DFT results

Compound	Symmetry	Functional	Result	experimental value
TaIr	Pnma	PET-OMat-S (machine-learned potential)	volume 16.4 Å³ per atom	TaIr (Pmma): volume = 15.47 Å³/atom (diffraction)
ScInSnAl	P-1	r²SCAN	volume 21.3 Å³ per atom	-
TiMoC	R-3m, no. 166	HSE06	density of states within about 0.2 eV of the Fermi level 0.593 states/eV per atom	-
RhCuAl$_{2}$	P6$_{3}$mc, no. 186	MACE-MPA-0 (machine-learned potential)	formation energy -0.58 eV per atom	-